Calculated properties

Within DFT (PBEsol), a Ta-for-Nb substitution in Co4MoNb [F-43m, cubic] (1 in 4) is found to have a cell parameter a of 6.581 Å, a mean dopant-site bond length (CN = 16) of 2.757 Å and a ΔV/V (per-atom volumes) of -0.015 %. A neutral Cr vacancy (site 2 of 2) in CrCl3 [P3212] (24-atom cell) was studied in DFT (LDA), where its total magnetization of the cell equals 12 μB and its max. atomic spin moment ms equals 2.546 μB. A (110) film of InP (about 10 Å thick) was studied in DFT (PBE), where its average DOS within approximately ±0.2 eV of the Fermi level equals 0.515 states/eV per atom. Within PET-OMat-S (machine-learned potential), Ge2Si4W3 [C2/m, monoclinic] is found to have an E_form of -0.18 eV/atom. Measurements on HgNa2O2 (I4/mmm) find a = 3.413, c = 13.3 Å (diffraction). Within DFT (PBE), HgNa2O2 [I4/mmm, tetragonal] is found to have a cell parameter a of 3.475 Å and a cell parameter along the c axis of 13.46 Å. Within AM05, ordered PtGe0.5Si0.5 [Pmc21, orthorhombic] is found to have an average DOS within approximately ±0.4 eV of the Fermi level of 0.267 states/eV per atom. A P-for-C substitution in CHf2N [R-3m, rhombohedral] (12.5% P) was studied in DFT (PBEsol), where its average DOS within approximately ±0.4 eV of the Fermi level equals 0.238 states/eV per atom. Hg3S2Se3TeZn3 [P31m, trigonal] was studied in r2SCAN+D3(BJ), where its aggregate compressional wave velocity VP equals 3.557 km s⁻¹, its vt (polycrystal) equals 1.723 km s⁻¹ and its Debye temperature from elastic constants equals 196.7 K. Within revPBE, a (001)-oriented surface of B20 cobalt monosilicide [P213, cubic] (6.6 Å film) (remark: doubtful: it includes the strain energy of another functional's geometry) is found to have a surface energy σ of 1.73 J m⁻². Within PBE0@PBE, AlGaInN3 [P21, monoclinic] is found to have a calculated energy gap of 3.50 eV. Within rev-vdW-DF2, a two-dimensional structure of tungstenite (tungsten disulfide) [P63/mmc, hexagonal] (5 layers) is found to have a cleavage energy Ecl of 0.39 J m⁻². Within DFT (PBE), the (10-10) surface of MoP [P63/mmc] (14.0 Å film) is found to have a nearest-neighbor distance averaged over all atoms of 2.411 Å, a slab thickness d between the centres of the outermost atoms of 13.12 Å and a shortest interatomic distance of 2.306 Å. Experimentally, Si3N4 (amorphous) has an electron affinity of 2 eV. Within DFT (r2SCAN), a (0001)-oriented surface of beta-silicon nitride (4.4 Å film) is found to have a conduction band minimum below the vacuum level of 4.31 eV. A Mn-for-Mg substitution in CaMg4Y [F-43m, cubic] (1 in 16) was studied in DFT (PBEsol), where its cell parameter a equals 8.523 Å, its mean dopant-site bond length (CN = 6) equals 2.933 Å and its ΔV/V (per-atom volumes) equals -1.824 %. CsRb3H4 [Pm-3m] was studied in optB88-vdW, where its modulus of rigidity (Hill average) equals 9.29 GPa, its Young's modulus E in the Hill approximation equals 22.35 GPa, its alloy formation enthalpy from the Fm-3m parent compounds RbH and CsH equals 11.65 meV/atom, its Poisson's ratio from the Hill-averaged bulk and shear moduli equals 0.203, its aggregate compressional wave velocity VP equals 2.927 km s⁻¹ and its vt (polycrystal) equals 1.787 km s⁻¹. ordered Ti1.5Zr1.5N2 [Cm, monoclinic] was studied in PW91, where its average DOS within approximately ±0.4 eV of the Fermi level equals 0.629 states/eV per atom. Sn2Ge2S3Te [Pm] was studied in rev-vdW-DF2, where its average distance from S to its 3 nearest neighbors equals 2.584 Å. A neutral H monovacancy in delta-niobium dihydride (48-atom cell, Nb-rich) was studied in DFT (r2SCAN), where its formation energy E_f equals -0.10 eV. CoNiPt2 [Pmmm, orthorhombic] was studied in DFT (PBE), where its cell parameter a equals 2.703 Å, its b-axis length equals 3.676 Å, its cell parameter along the c axis equals 5.410 Å, its calculated density equals 15.69 g/cc, its nearest-neighbor distance averaged over all atoms equals 2.651 Å and its shortest interatomic distance equals 2.651 Å. A (100)-oriented surface of Fe3NiP2 [Pmn21, orthorhombic] (5.3 Å film) was studied in DFT (r2SCAN) (remark: doubtful: it includes the strain energy of another functional's geometry), where its surface energy σ equals 1.89 J m⁻². Within PET-OMAD-S (machine-learned potential), Na2S3Zn2 [P21/c, monoclinic] is found to have an E_form of -0.91 eV/atom. A neutral Ag monovacancy in Ag3Li [P63/mmc, hexagonal] (24-atom cell, Ag-rich) was studied in PET-OMat-S (machine-learned potential), where its formation energy E_f equals 0.78 eV. Within PBE+D3(BJ), a (001) film of ZnP2 (about 14 Å thick) is found to have a VBM depth below vacuum of 5.03 eV. Within DFT (r2SCAN), a (11-20)-oriented surface of HfTa [R-3m, rhombohedral] (6.1 Å film) (remark: doubtful: it includes the strain energy of another functional's geometry) is found to have a surface energy σ of 2.03 J m⁻².